DFT results

With PET-OMAD-S (machine-learned potential), we obtain for VTiC in R3m a bulk modulus of 175 GPa.
Calculations on Rb2TeBrCl3I2 in Cm with hybrid DFT (HSE06) (remark: doubtful) yield a mean electron mass of 0.72 m_e.
With optPBE-vdW, we obtain for a neutral Mn-on-Ge antisite in TiMnCoGe in F-43m (32-atom cell) (remark: doubtful) a calculated gap between filled and empty levels of 0.000 eV.
Calculations on Lu4Te3S2O2 in C2 with DFT (PBEsol) (remark: doubtful) yield a mean electron mass of 0.19 m_e.
With hybrid DFT (HSE06), we obtain for PtRh4Ti5(110) in P4/mmm (thickness t = 4.1 Å) a work function of 4.18 eV.
With DFT (r2SCAN), we obtain for Sn2Ca2AsP(110) in P4mm (thickness t = 8.9 Å) a surface energy of 0.46 J/m2.
Calculations on the neutral H interstitial in Pd4W in R-3m (35 atoms per supercell) with DFT (r2SCAN) yield a largest shift of a host atom of 0.050 Å.
Calculations on Sr replacing Ba in Al2CaBa2P4 in C2/m (Sr doping level: 8.33%) with DD-r2SCANH yield a calculated widest gap near the Fermi level of 1.342 eV and a calculated gap between filled and empty levels of 1.342 eV.
Calculations on a neutral H vacancy (site 2 of 2) in HfSeH2 in R3m (32-atom cell, from the pure elements) with N12 (remark: doubtful: it includes the strain energy of another functional's geometry) yield a defect formation energy of 0.34 eV.
Calculations on a neutral Co vacancy defect in a sheet of CoCl3 (cobalt(III) chloride) (32 atoms per supercell) with r2SCAN+rVV10 (remark: doubtful: the cell isn't fully relaxed) yield an ionization energy of 7.29 eV.
With rev-vdW-DF2, we obtain for Au substituting for V in VCo3 in Pm-3m (1 in 8) (remark: doubtful: it includes the strain energy of another functional's geometry) a substitution energy of 2.87 eV.
With r2SCAN+SOC, we obtain for Pd9ZrY2 in P4/mmm a density of states within about 0.4 eV of the Fermi level of 0.336 states/eV per atom.
With DFT (r2SCAN), we obtain for SnCu2Te3 in Imm2 a lattice constant a of 4.362 Å, a lattice constant b of 12.98 Å, a lattice constant c of 6.081 Å, a density of 6.060 g/cm³, a mean distance to the nearest neighbour of 2.610 Å and a shortest distance between two atoms of 2.571 Å. When SnCu2Te3 (Imm2) is measured, a = 4.274, b = 12.833 Å (powder XRD, on the paper's own axes). When SnCu2Te3 (phase not stated) is measured, the density is 6.23 g/cm³ (directly measured, not X-ray).
With DFT (PBEsol), we obtain for MoLuN3 in R3c a mean electron mass of 0.53 m_e.
With DFT (r2SCAN), we obtain for Cu2AgAsS4 in Fmm2 a lattice constant a of 7.819 Å, a lattice constant b of 7.820 Å, a lattice constant c of 10.16 Å, a density of 4.684 g/cm³, a mean distance to the nearest neighbour of 2.284 Å and a mean distance from S to its 4 nearest neighbours of 2.337 Å.
With DFT (r2SCAN), we obtain for AgCdSc4 in Cmmm a density of states within about 0.4 eV of the Fermi level of 1.333 states/eV per atom and an energy of mixing from Sc2Cd and Sc2Ag in the I4/mmm structure of 13.58 meV/atom.
With PET-OMat-S (machine-learned potential), we obtain for Au replacing Zn in AlZn3Ca2 in P6_3/mmc (1 in every 18 substituted) a substitution energy of -1.00 eV.
With HSEsol, we obtain for a sheet of Hf2VS4Se2 in C2/m (2 layers) (remark: doubtful) a calculated band gap of 0.46 eV.
With r2SCAN+SOC, we obtain for Ti2GeN(11-20) in R-3m (thickness t = 9.0 Å) a density of states within about 0.2 eV of the Fermi level of 0.670 states/eV per atom.
Calculations on Al replacing Ge in PtCaGe in P2_1/c (Al doping level: 25%) with WC yield a density of states within about 0.4 eV of the Fermi level of 0.338 states/eV per atom.
With PET-OMAD-S (machine-learned potential), we obtain for anti-CdCl2-type diyttrium carbide(11-20) (thickness t = 5.3 Å) a surface energy of 1.23 J/m2.
Calculations on AlCrF6 in R-3 with PBEsol+DMFT yield a largest lasting moment of a d shell in the paramagnet of 2.945 μB and a largest instantaneous moment of a d shell of 3.026 μB.
Calculations on Li8AuCu in I4_1/a with hybrid DFT (HSE06) (remark: doubtful: it includes the strain energy of another functional's geometry) yield an energy of mixing from AuLi4 and CuLi4 in the I4/m structure of 0.112 meV/atom.
With DFT (r2SCAN), we obtain for Ni2SeTe2 in P-1 a density of states within about 0.2 eV of the Fermi level of 0.600 states/eV per atom.
Calculations on the (100) surface of In2SeS in P2/m (13.9 Å film) with hybrid DFT (HSE06) yield a calculated band gap of 0.00 eV.
Calculations on neutral antisite Ga on the Ge sublattice in Ga3RuY3Ge2 in P31m (27 atoms per supercell) with DFT (r2SCAN) yield a density of states within about 0.4 eV of the Fermi level of 0.336 states/eV per atom.
With DFT (r2SCAN), we obtain for a neutral Ag vacancy in Co5NiAgCu in P2 (32-atom cell) a density of states within about 0.4 eV of the Fermi level of 0.836 states/eV per atom, a spin polarisation near the Fermi level of -68.21 %, a net spin moment of the cell of 41.24 μB and a largest spin moment on one atom of 2.102 μB.
With DFT (r2SCAN), we obtain for Ag4Ti3 in I4/mmm a density of states within about 0.4 eV of the Fermi level of 0.559 states/eV per atom, a spin polarisation near the Fermi level of 5.86 % and a largest spin moment on one atom of 0.742 μB.
Calculations on the (100) surface of MoCoP in Pnma (8.6 Å film) with DFT (r2SCAN) yield a density of states within about 0.2 eV of the Fermi level of 0.818 states/eV per atom.
With DFT (PBEsol), we obtain for SrCrF6 in R-3m an energy of formation of -3.05 eV/atom.
Calculations on the (11-20) surface of NaLiZnTe2 in P3m1 (6.6 Å film) with optB88-vdW yield an ionization energy of 5.22 eV.
Calculations on Al2GaPSb2 in Imm2 with hybrid DFT (HSE06) yield a mean electron mass of 0.20 m_e.